Computed values

crystal	symmetry	system	method	result	measured
PtCo2CuRuAl5	Cm, no. 8	+1.5% uniaxial strain along [010]	PBEsol	density of states within about 0.2 eV of the Fermi level 0.614 states/eV per atom; energy relative to the unstrained cell 1.996 meV/atom; uniaxial stress, positive in tension 3.144 GPa	-
Mn3SnN	Cmcm	-	LDA	density of states within about 0.2 eV of the Fermi level 1.151 states/eV per atom; spin polarisation near the Fermi level -12.97 %; largest spin moment on one atom 2.295 μB	Mn3SnN (Pm-3m): ordered moment = 2.5 μB (powder, for Mn, 250 K, neutron diffraction)
FeSi2	Fm-3m	+1.5% biaxial strain in the (111) plane, other dimensions held	WC	density of states within about 0.2 eV of the Fermi level 0.886 states/eV per atom; mean Fermi velocity 3.991 10⁵ m/s	-
Ni2Cu3	Immm, no. 71	+2% biaxial strain in the (100) plane	r2SCAN	density of states within about 0.2 eV of the Fermi level 0.888 states/eV per atom; spin polarisation near the Fermi level -59.62 %; largest spin moment on one atom 0.478 μB	-
La5As4Sb	I4/mmm, no. 139	-	WC	density of states within about 0.2 eV of the Fermi level 0.095 states/eV per atom	-
Fe4Ga3Ge	P4/mmm, no. 123	-	LDA	density of states within about 0.2 eV of the Fermi level 1.080 states/eV per atom; spin polarisation near the Fermi level -38.87 %; largest spin moment on one atom 0.596 μB	-
Zr3NbAl2C2	P3m1	+2% biaxial strain in the (0001) plane	BEEF-vdW	density of states within about 0.2 eV of the Fermi level 0.388 states/eV per atom; energy relative to the unstrained cell 10.38 meV/atom; mean in-plane stress, positive in tension 4.935 GPa	-
Ni4CuAl3	P4/mmm, no. 123	on the lattice of Ni4AuAl3	MS-B86bl	density of states within about 0.2 eV of the Fermi level 0.567 states/eV per atom	-